DFT results

Hf3SnO8 in P-43m | CHGNet 0.3.0 (machine-learned potential) | volume 11.3 Å³ per atom
HfSiO4 in P2_1, #4 | GGA-PBEsol | volume 10.2 Å³ per atom [measured: HfSiO4 (I41/amd): volume 10.73 Å³/atom (diffraction)]
Pb2HfZrO6 in I4/m, #87 | GGA-PBEsol | volume 13.8 Å³ per atom
LiCrSSe in R3m, #160 | GGA-PBE | volume 17.3 Å³ per atom
GaAl2BN4 in P-6m2, #187, at 1 GPa | PBE+D3(BJ) | change in volume -2.927 %
Si3Ge2Sn in Imm2, -1.6% uniaxial strain along [100] | GGA-PBEsol | energy relative to the unstrained cell 2.444 meV/atom | uniaxial stress, positive in tension -2.080 GPa
TaVWN3 in Amm2, #38, at 3 GPa | PET-OMAD-S (machine-learned potential) | volume 9.7 Å³ per atom
HfZrTi2Si4 in Pmmm | vdW-DF | density of states within about 0.2 eV of the Fermi level 0.544 states/eV per atom
Pt5Ni3Ge2Si6 in Pm, -2.4% uniaxial strain along [100] | PET-OMat-S (machine-learned potential) | energy relative to the unstrained cell 3.124 meV/atom | uniaxial stress, positive in tension -3.041 GPa
Ba2GdTl10In in Immm, #71 | PBE+U | volume 32.4 Å³ per atom
CoNi2Cu in P3m1, #156 | MACE-MPA-0 (machine-learned potential) (remark: without LO-TO splitting) | top optical phonon 273 cm⁻¹
GaPb3 in P63/mmc, +2% biaxial strain in the (0001) plane | SCAN | volume 28.8 Å³ per atom
VSnSe4 in P-3m1, #164 | r²SCAN+rVV10 | density of states within about 0.2 eV of the Fermi level 0.442 states/eV per atom | spin polarisation near the Fermi level 71.57 % | largest spin moment on one atom 1.529 μB
Rb2Mg2SbBi in P4mm | GGA-PBE | bulk modulus 19 GPa
KNaSn7 in P3m1, #156 | GGA-PBE | energy of formation -0.11 eV per atom
beta-GaSe, +1.6% biaxial strain in the (0001) plane, other dimensions held | PBE+D3(BJ) | mean distance to the nearest neighbour 2.471 Å | shortest distance from Ga to its first shell of neighbours 2.449 Å | longest distance from Ga to its first shell of neighbours 2.493 Å